{"compound": "ordered Mg2Sn0.5Si0.5O4", "space_group": "F-43m, #216", "method": "LAK", "remark": "doubtful", "direction-averaged hole mass mh (harmonic mean) [mₑ]": 3.497}
{"compound": "AlCu", "space_group": "R-3m, #166", "method": "EAM (force field)", "volume per atom [Å³ per atom]": 13.0, "observed": "AlCu (C2/m): volume 14.03 Å³/atom (diffraction)"}
{"compound": "Sc4AlGaN6", "space_group": "C2/m, #12", "system": "(001) plane strained biaxially by +2.4%", "method": "PBEsol", "remark": "without LO-TO splitting", "top zone-centre optical mode [1/cm]": 631}
{"compound": "TiW", "space_group": "Cmmm, #65", "method": "EAM (force field)", "lowest zone-center optical phonon frequency (negative if imaginary) [1/cm]": 99.49}
{"compound": "In3AuP4", "space_group": "Pmmm", "method": "r2SCAN", "remark": "doubtful: it includes the strain energy of another functional's geometry", "formation enthalpy [eV/atom]": 0.29}
{"compound": "ordered Mg0.75Cd0.125Zn0.125Se", "space_group": "C2/m, #12", "method": "PBE", "mass per unit volume [g/cm3]": 4.704, "mean nearest-neighbour distance [Å]": 2.736, "unit cell dimension a [Å]": 13.54, "b [Å]": 7.818, "unit cell dimension c [Å]": 6.768, "β (conventional cell) [deg]": 109.7}
{"compound": "SnSiO3", "space_group": "Pm-3m, #221", "method": "r2SCAN", "remark": "without LO-TO splitting", "top zone-centre optical mode [1/cm]": 591}
{"compound": "NbRuCN", "space_group": "P3m1", "method": "rSCAN", "volume per atom [Å³ per atom]": 10.8}
{"compound": "Ga2NSb", "space_group": "P3m1, #156", "method": "PBEsol", "mean density of states in a window of roughly ±0.2 eV centred on EF [states/eV per atom]": 0.353}
{"compound": "MgScGaO4", "space_group": "R3m, #160", "method": "PBE", "calculated energy gap [eV]": 3.16}
{"compound": "CsInClBr", "space_group": "P4mm, #99", "method": "HSE06@PBE", "calculated smallest valence-to-conduction band gap at the same k-point [eV]": 3.678}
{"compound": "In4Se3S", "space_group": "P3m1", "system": "+2% biaxial strain in the (0001) plane, other dimensions held", "method": "HSE06", "calculated smallest valence-to-conduction band gap at the same k-point [eV]": 0.875}
{"compound": "Ge2N2O", "space_group": "Cmc21, #36", "system": "[001] axis strained uniaxially by +2.4%", "method": "HSE06@PBE", "calculated smallest valence-to-conduction band gap at the same k-point [eV]": 3.951}
{"compound": "TiSiC2", "space_group": "R3m", "system": "on the lattice of ZrSiC2", "method": "r2SCAN", "CBM effective mass [mₑ]": 0.74}
{"compound": "In6PAs5", "space_group": "P3m1", "method": "PET-OMat-S (machine-learned potential)", "formation enthalpy [eV/atom]": -0.23}
{"compound": "wurtzite MgTe", "system": "[0001] axis strained uniaxially by +1.6%", "method": "GW (G₀W₀@PBEsol)", "calculated smallest valence-to-conduction band gap at the same k-point [eV]": 3.434, "observed": "unstrained MgTe (β, wurtzite, P63mc): band gap 3.49 eV (direct)"}
{"compound": "TlCu2Br3", "space_group": "Cmcm", "method": "PBEsol", "formation enthalpy [eV/atom]": -0.54}
{"compound": "Nb2HfO6", "space_group": "P42/mnm, #136", "method": "r2SCAN", "CBM effective mass [mₑ]": 0.75}
{"compound": "MgCu2-type ScAl2", "system": "under an applied pressure of 2.5 GPa", "method": "PBE", "volume per atom [Å³ per atom]": 17.7}
{"compound": "ordered ZnS0.5Se0.5", "space_group": "P3m1, #156", "system": "under uniaxial strain of +4.5% in the [11-20] direction, other dimensions fixed", "method": "PBE", "E_strain [meV per atom]": 12.31, "longitudinal stress in uniaxial tension (+) or compression (−) [GPa]": 4.206}
{"compound": "HfTe2", "system": "2D sheet", "method": "PBE", "remark": "doubtful", "lowest zone-center optical phonon frequency (negative if imaginary) [1/cm]": 93.74}
{"compound": "NbAlN2", "space_group": "P-3m1, #164", "system": "(0001) plane strained biaxially by -2.4%", "method": "PBE", "lowest zone-center optical phonon frequency (negative if imaginary) [1/cm]": 227.9}
{"compound": "PtNiCu2", "space_group": "R-3m", "method": "LAK", "remark": "doubtful: it includes the strain energy of another functional's geometry", "formation enthalpy [eV/atom]": 0.01}
{"compound": "CsLiCrO4", "space_group": "F-43m", "system": "-1.5% biaxial strain in the (111) plane", "method": "PBE", "remark": "without LO-TO splitting", "top zone-centre optical mode [1/cm]": 927}
{"compound": "hcp Ag", "system": "(0001) plane strained biaxially by +3%", "method": "r2SCAN", "mean density of states in a window of roughly ±0.2 eV centred on EF [states/eV per atom]": 0.272, "mean Fermi speed [10⁵ m/s]": 13.91, "average in-plane stress (tensile positive) [GPa]": 4.638}
{"compound": "Na2BiSbO6", "space_group": "R3, #146", "system": "(0001) plane strained biaxially by -1%", "method": "PBE+D3(BJ)", "CBM effective mass [mₑ]": 0.43}
{"compound": "SrZn2Ga2", "space_group": "P4/nmm, #129", "method": "PW91", "formation enthalpy [eV/atom]": -0.36}
{"compound": "K4PbTe3", "space_group": "I4/mcm, #140", "method": "PET-OMAD-S (machine-learned potential)", "bulk modulus B [GPa]": 18}
{"compound": "AgCuMn2As2", "space_group": "Pm, #6", "system": "[100] axis strained uniaxially by -0.75%", "method": "PBE", "longest As–neighbour distance in the first coordination sphere [Å]": 2.858, "avg. transverse strain εT [%]": 0.225}
{"compound": "rutile WO2", "system": "(001) plane strained biaxially by +1.2%", "method": "LDA", "remark": "doubtful", "mean density of states in a window of roughly ±0.2 eV centred on EF [states/eV per atom]": 0.231}
{"compound": "trigonal IrTe2", "method": "MS2", "calculated energy gap [eV]": 0.00, "observed": "IrTe2 (C2/m): band gap 0 eV (a metal, no gap)"}
{"compound": "anti-Ruddlesden-Popper Ba4Sb2O", "space_group": "I4/mmm, #139", "system": "[110] axis strained uniaxially by +3%", "method": "PBEsol", "calculated energy gap [eV]": 0.61}